First-principles data

* La$_{2}$NiGa$_{10}$ in No. 139: r²SCAN+rVV10 shear modulus 47 GPa, Young's modulus 118 GPa
* BaRu4Sn6 in I-42m: DFT (r2SCAN) volume 22 Å³/atom
* PrIrAl$_{4}$Si$_{2}$ in No. 123, (102)-oriented surface: RPBE adsorption energy of C by RPBE 3.175 eV, adsorption energy of CH3 by RPBE 0.24 eV, adsorption energy of C less that of CH3 by RPBE 2.93 eV
* La2MnTiO6 in P21/c, start: r²SCAN: DFT (r²SCAN) band gap of the r2SCAN run from which G0W0 starts 1.58 eV
* Ag$_{3}$Sn$_{4}$Se$_{8}$ in No. 12, (010)-oriented surface: DFT (r2SCAN) surface energy 0.3 J/m2
* MgTaOsIr in No. 216: DFT (r2SCAN) computed band gap 0.2 eV
* Lu$_{5}$S$_{2}$ in No. 15: DFT (r2SCAN) formation energy -1.0 eV/atom
* Zn2SiO4-III in Pnma: DFT (r2SCAN) density 4.27 g/cm³, energy above competing phases 14 meV/atom, cohesive energy 4.96 eV/atom; vs experiment: Zn2SiO4 (willemite, R-3): density = 4.17 g/cm³ (X-ray density from cell)
* K$_{2}$HfSe$_{3}$ in No. 12: r²SCAN+rVV10 static permittivity that screens a point charge 13.3
* gamma-Y2Si2O7 in P21/c: an estimate of Ce³⁺'s light (PBEsol ΔSCF and a learned potential's force constants) estimated Stokes shift of Ce³⁺ 0.24 eV, estimated width of each of Ce³⁺'s two emission bands at 300 K 202 meV
* Ca2In3Sn3 in Pmmm, (010) surface: DFT (r2SCAN) surface energy 0.5 J/m2
* MnFe$_{3}$O$_{5}$ in No. 63: r²SCAN+U+rVV10 formation energy -1.7 eV/atom
* η-Ta$_{2}$N$_{3}$ in No. 62: DFT (PBEsol) density 13.67 g/cm³, energy above competing phases -23 meV/atom, states at Fermi level 0.28 per eV per atom
* ScNiZn in No. 63: DFT (r2SCAN) bulk modulus 115 GPa
* SbSi$_{4}$Te$_{5}$ in No. 71: r²SCAN+rVV10 density 5.72 g/cm³, energy above competing phases 339 meV/atom, cohesive energy 3.22 eV/atom, states at Fermi level 0.32 per eV per atom
* Lu$_{6}$WO$_{12}$ in No. 148: r²SCAN+rVV10 volume 13 Å³/atom
* Zr2ZnN in P63/mmc, slab: large: DFT (r2SCAN) (remark: −1.57 eV on another face) adsorption energy of H by r2SCAN -1.05 eV
* AgZn$_{2}$InPo$_{4}$ in No. 121: hybrid DFT (HSE06) computed least direct gap 0.12 eV
* Ni3(BO3)2 in Pnnm: r²SCAN+U density 4.86 g/cm³, energy above competing phases -11 meV/atom
* MnIr$_{8}$As$_{23}$ in No. 6: DFT (r2SCAN) computed band gap 0.1 eV
* Sc$_{2}$V$_{2}$O$_{7}$ in No. 12: r²SCAN+U bulk modulus 152 GPa
* ordered CdTe$_{0.8}$S$_{0.2}$ in No. 82: r²SCAN+rVV10 density 5.66 g/cm³, energy above competing phases 12 meV/atom, cohesive energy 2.53 eV/atom
* RhCu$_{3}$ in No. 139, (112)-oriented surface: DFT (r2SCAN) adsorption energy of CO by r2SCAN -2.368 eV
* Ti$_{3}$Se$_{4}$ in No. 176, (12$\bar{3}$1)-oriented surface: DFT (r2SCAN) surface energy 0.7 J/m2